Calculated properties

Measurements on CdGa2O4 (Fd-3m) find a band gap of 3.5 eV (powder, diffuse reflectance). rVV10 gives spinel CdGa2O4 a theoretical band gap of 1.34 eV. LDA gives Sc2AlGaN4 (space group C2/m, #12) (+1.2% biaxial strain in the (001) plane) a theoretical band gap of 1.00 eV. AM05 predicts that Ti2HfSn (space group Cmcm, #63) has a theoretical band gap of 0.00 eV. PBEsol gives AlSiP (space group P3m1) (-4.5% biaxial strain in the (0001) plane) a theoretical band gap of 0.23 eV. HSE06 gives SrAuSb (space group P-6m2, #187) (-0.8% uniaxial strain along [11-20]) a theoretical band gap of 0.00 eV. HSE06 predicts that Fe3PbSi2 (space group P-6m2) has a theoretical band gap of 0.00 eV. r²SCAN predicts that Sc3MnPb2 (space group P-3m1, #164) has a theoretical band gap of 0.00 eV. r2SCAN+D3(BJ)-ATM predicts that NbOClBr2 (space group C2, #5) (-1.6% uniaxial strain along [100]) has a theoretical band gap of 2.34 eV. PBEsol+DMFT predicts that VMo2 (space group P-3m1, #164) has a theoretical band gap of 0.00 eV. B3LYP predicts that HfSiC2 (space group Pmc21, #26) has a theoretical band gap of 1.37 eV. When unstrained Ag2CdGeS4 (orthorhombic) is measured, the band gap is 2.32 eV. HSE06 predicts that Ag2CdGeS4 (space group I-42m, #121) (-1% uniaxial strain along [100]) has a theoretical band gap of 1.66 eV. HSE06 predicts that HfMnAu4 (space group C2/m) (+1.5% shear strain between [010] and [100]) has a theoretical band gap of 0.00 eV. HSE06 predicts that NaBiHf2O6 (space group R3, #146) (+1% uniaxial strain along [11-20]) has a theoretical band gap of 4.46 eV. revM11 gives Ba4SeTe3 (space group Cmmm, #65) a theoretical band gap of 6.71 eV. r²SCAN gives MgZn3Y2Si4 (space group Fmmm) a theoretical band gap of 0.00 eV. Experiment gives PtMn (P4/mmm) a band gap of 0 eV (metallic, no gap). LDA (VWN) gives CuAu-I-type PtMn a theoretical band gap of 0.00 eV. HSE06 gives Mg2SeTe (space group P4/mmm) a theoretical band gap of 1.43 eV. r²SCAN predicts that Si3GeC6 (space group Cm, #8) has a theoretical band gap of 1.03 eV. HSE06 predicts that Ag5Pd (space group R32) has a theoretical band gap of 0.00 eV. HISS+SOC predicts that Na2GeN2 (space group I4/mmm, #139) has a theoretical band gap of 1.96 eV. As measured, HfSe2 (CdI2 type, P-3m1) has a band gap of 1.13 eV (indirect, optical absorption). r²SCAN gives HfSe2 (space group Pbca, #61) a theoretical band gap of 1.18 eV. PBEsol+U gives LaLuCu2O2Se2 (space group P4mm) (+2% biaxial strain in the (100) plane, other dimensions held) a theoretical band gap of 1.01 eV. r2SCAN+rVV10 gives LaGa2Si2 (space group P-3m1, #164) a theoretical band gap of 0.00 eV. HSE03 predicts that Mg4In3Ga (space group P4/mmm, #123) has a theoretical band gap of 0.00 eV.